crystal  symmetry  system  method  remark  result  expt.
Ag2MnSnS4  I-4  -  PET-OMat-S (machine-learned potential)  -  volume 23.9 Å³ per atom  -
MnRu3Ga4  P4/mmm  -  DFT-r2SCAN  -  magnetization M 0.36 Bohr magnetons per atom  -
YGa3  I4/mmm  -  DFT-PBEsol  -  heat of formation -0.52 eV per atom  -
Mg2PtPd3  Cmmm  -  PET-OMat-S (machine-learned potential)  -  isotropic shear modulus μ (Hill approximation) 44.04 GPa; E_Hill 117.8 GPa; Poisson's ratio (Hill) 0.338; aggregate compressional wave velocity VP 4.280 km s⁻¹; transverse elastic wave velocity in the polycrystal 2.118 km s⁻¹; ΘD (elastic) 281.6 K  -
Sr2LuFeO6  Fm-3m  -  MACE-MPA-0 (machine-learned potential)  not the ground state  bulk modulus B0 121 GPa  -
NaCuC2  P4/mmm  -  DFT-HSE06  -  optical absorption threshold at 10 per micron 3.239 eV; reflectance (589 nm) 10.94 %; refractive index n (λ = 589 nm) 1.989; imaginary part of the refractive index at 589 nm 0.000; refractive index n (λ = 193 nm) 1.556; imaginary part of the refractive index at 193 nm 0.750  -
Y4NO3  Pm-3m  -  DFT-PBEsol  -  heat of formation -2.73 eV per atom  -
C15 ZrFe2  -  -  r²SCAN+SOC  -  magnetization M 1.19 Bohr magnetons per atom  saturation moment per atom = 1.153 μB (single crystal, 4.2 K, saturation magnetization)
Cd4ZnS5  I-4m2  -0.8% biaxial strain in the (001) plane  DFT-r2SCAN  -  optical absorption threshold at 10 per micron 3.191 eV; reflectance (589 nm) 19.66 %; refractive index n (λ = 589 nm) 2.564; refractive index n (λ = 193 nm) 2.392; imaginary part of the refractive index at 193 nm 1.746  -
ordered TiTa0.5Nb0.5O4  Pnc2  at 12 GPa  DFT-r2SCAN  -  magnetization M 0.16 Bohr magnetons per atom  -
AlInSi2O6  P312  -  MACE-MPA-0+D3(BJ) (machine-learned potential)  -  volume 13.5 Å³ per atom  -
ZrSnSi2O8  I-4  +1.5% biaxial strain in the (001) plane  DFT-HSE06  -  calculated electronic band gap 4.62 eV  -
PtNiF2  R-3m  +1.2% biaxial strain in the (0001) plane  rev-vdW-DF2  -  DOS within ~0.2 eV of EF 0.715 states/eV per atom; Fermi velocity averaged over the Fermi surface 2.668 10⁵ m/s; spin polarization near the Fermi level 3.13 %; largest single-site spin moment (m_max) 1.602 Bohr magnetons; strain energy 2.223 meV/atom; mean biaxial stress (tension positive) 2.360 GPa  -
Ca2PbCl6  P-31m  +0.75% biaxial strain in the (0001) plane  vdW-DF-cx  -  volume 28.9 Å³ per atom  -
Ta3O8  Pmma  -0.75% uniaxial strain along [010]  DFT-r2SCAN  -  DOS within ~0.4 eV of EF 0.405 states/eV per atom; strain energy 1.375 meV/atom; tension-positive uniaxial stress -4.463 GPa  -
BaSr2Mg3O6  C2  -  r²SCAN+D3(BJ)-ATM+SOC  -  electron band mass 0.43 mₑ  -
ordered Hf0.5Zr0.5B2  P6/mmm  -2% biaxial strain in the (10-10) plane  r²SCAN+D3(BJ)-ATM  -  DOS within ~0.2 eV of EF 0.096 states/eV per atom; strain energy 16.55 meV/atom; mean biaxial stress (tension positive) -13.76 GPa  -
VW3S3Se5  P3m1  -  rev-vdW-DF2  -  magnetization M 0.07 Bohr magnetons per atom  -
TaNb6WC4  P3m1  at 8 GPa  DFT-PBEsol  -  volume 13.2 Å³ per atom  -
TiCu3Al2  P63/mmc  -  DFT-PBEsol  -  heat of formation -0.28 eV per atom  -
BaCa6  R-3  -  PET-OMat-S (machine-learned potential)  -  elastic stiffness constant C11 27.61 GPa; elastic stiffness constant C12 9.66 GPa; elastic stiffness constant C13 4.00 GPa; elastic stiffness constant C33 30.73 GPa; elastic stiffness constant C44 4.35 GPa  -
HgSnSeTe  P63mc  -  DFT-HSE06  -  optical absorption threshold at 10 per micron 1.672 eV; reflectance (589 nm) 36.32 %; refractive index n (λ = 589 nm) 3.700; imaginary part of the refractive index at 589 nm 1.072; refractive index n (λ = 193 nm) 1.308; imaginary part of the refractive index at 193 nm 2.074  -
RbTe  Pbam  +1.6% uniaxial strain along [100]  DFT (LDA)  -  directionally averaged hole effective mass (harmonic mean) 0.552 mₑ; strain energy 0.618 meV/atom; tension-positive uniaxial stress 0.349 GPa  -
elemental silver  Im-3m  at 5 GPa  r²SCAN-L  -  calculated electronic band gap 0.00 eV  Ag (Fm-3m) at ambient pressure: band gap = 0 eV (a metal, no gap)